Formula & Space group & Case & Method & V/N [A^3/atom] & expt. \\
\hline
TiO2-II & Pbcn & -1.5% biaxial strain in the (001) plane & DFT (LDA) & 9.7 & unstrained TiO2 (P42/mnm): volume = 10.38 Å³/atom (diffraction) \\